monoclinic ordered GaSe<sub>0.75</sub>S<sub>0.25</sub> (C2/m) by rVV10 (remark: without LO-TO splitting) -> top optical phonon 304 cm-1; vs measured: GaSe0.75S0.25 (alloy, P-6m2): highest zone-centre phonon = 324.9 cm⁻¹ (300 K, Raman scattering)
monoclinic InAl<sub>3</sub>As<sub>3</sub>Sb (Pm), Zn<sub>Al</sub> defect (next to 4 As), 1 in every 12 substituted by r2SCAN -> lattice constant a 5.910 Å, lattice constant b 4.162 Å, lattice constant c 8.334 Å, mean distance from the doped site to its 4 nearest neighbours 2.487 Å, change in volume per atom -0.200 %
orthorhombic In<sub>3</sub>AlP<sub>3</sub>As (Pmm2), neutral P<sub>Al</sub> defect, 32-atom cell, μ<sub>i</sub> = μ<sub>i</sub>(pure element) by r2SCAN -> defect formation energy 3.21 eV
GdMnSb2O8 (P2) by HSE06 (remark: doubtful: the cell and its end members may not have kept one structure) -> energy of mixing from GdSbO4 and MnSbO4 in the P2/c structure 55.59 meV/atom